Calculated properties

| Crystal | Space group | Method | Result | measured |
|---|---|---|---|---|
| thortveitite-type Mn2O7P2 | - | r2SCAN+U | volume 11.5 Å³ per atom | volume 11.45 Å³/atom (diffraction) |
| OSeZn2 | I-42d | r2SCANh | energy of formation -1.18 eV per atom | - |